When Zn5S4Te (#160) is calculated with PBEsol (remark: without LO-TO splitting), the highest-frequency Γ mode without LO–TO splitting is 337 cm⁻¹.

We ran PBEsol on CaInAlCl5F (P1) and found that its formation energy is -1.96 eV per atom.

When Fr4ClBr3 (#221) is calculated with r2SCAN (remark: without LO-TO splitting), the highest-frequency Γ mode without LO–TO splitting is 74 cm⁻¹.

We ran PET-OMat-S (machine-learned potential) on Zr5Cr (#65) (remark: doubtful: it relaxed to a cell whose proportions differ from the given one's by over 8%) and found that its formation energy is 0.10 eV per atom.

We ran r2SCAN+SOC on Zr4N (Pm-3m) and found that its density of states N(E) averaged over approximately EF ± 0.2 eV is 0.842 states/eV per atom.

We ran rev-vdW-DF2 on Sr2AgZn (Amm2) and found that its shear sound speed (polycrystalline) is 1.689 km/s and its Debye temperature from elastic constants is 177.9 K.

When unstrained Ca2Ta2O7 (Fd-3m) is measured, the volume is 12.67 Å³/atom (diffraction). We ran B3LYP+SOC on cubic pyrochlore Ca2Ta2O7 (uniaxial [111] strain of -3%) and found that its atomic volume is 13.0 Å3/atom.

We ran MS-PBEl on Pb2Sn2S3Se (#160) and found that its formation energy is -0.38 eV per atom.